DFT results

Compound & Space group & System & lab value & Functional & Remark & Result \\
\hline
In$_2$VCl$_5$Br & I4mm & - & - & r2SCAN meta-GGA & doubtful & density of states within about 0.2 eV of the Fermi level 0.561 states/eV per atom \\
LiAg$_2$PCl$_6$ & R3 & - & - & HSE06 hybrid DFT & - & computed band gap 4.4 eV \\
CrMn$_3$ & Pm$\bar{3}$m & - & - & MACE-MPA-0 (machine-learned potential) & - & formation energy 0.1 eV/atom \\
UBi2O6 & P-3m1 & - & - & HISS & - & electron effective mass 3.34 m_e \\
BiAsSe$_2$Te & R$\bar{3}$m & - & - & DFT-LDA & doubtful: it includes the strain energy of another functional's geometry & formation energy -0.2 eV/atom \\
Y$_3$PSb$_2$ & P$\bar{3}$m1 & -0.75% equibiaxial strain in (0001) & - & DFT-LDA & - & density of states within about 0.2 eV of the Fermi level 0.182 states/eV per atom \\
Ga2Te5 & Cmc21 & - & Ga2Te5 (I4/m): smallest direct gap 1.36 eV (film, optical absorption corrected for scattering) & HSE06 hybrid DFT & - & computed smallest direct gap 1.345 eV \\
Ba$_2$VO$_3$ & C2/m & - & - & DFT (PBEsol) & - & transverse speed of sound in a polycrystal 2.855 km/s; elastic Debye temperature 379.8 K \\
CoRu$_5$Sn$_6$ & C2/m & - & - & r2SCAN meta-GGA & - & volume 19 Å³/atom \\
HgMnSeTe & P$\bar{4}$m2 & - & - & r2SCAN meta-GGA & not the ground state & formation energy -0.5 eV/atom \\
SrPtCuZn & R3m & - & - & RPA@PBEsol & doubtful: it includes the strain energy of another functional's geometry & formation energy -0.5 eV/atom \\
In$_2$CoNi$_9$ & P4/mmm & - & - & DFT (PBEsol) & - & density of states within about 0.4 eV of the Fermi level 1.154 states/eV per atom; spin polarisation near the Fermi level -41.95 %; largest spin moment on one atom 1.826 μB \\
Ga2PSb & Pmc21 & - & - & r2SCAN meta-GGA & - & formation energy -0.3 eV/atom \\
Pb$_2$Sn$_6$Se$_7$S & Cm & - & - & DFT (PBEsol) & - & volume 26 Å³/atom \\
lanthanum indium oxide & Pm$\bar{3}$m & - & LaInO3 (Pnma): volume 13.97 Å³/atom (295 K, diffraction) & DFT (PBEsol) & - & volume 14 Å³/atom \\
silicon dioxide & P6$_3$22 & - & SiO2 (quartz, P3121): band gap 9.0 eV (approximate) & HSE06 hybrid DFT & - & computed band gap 7.3 eV \\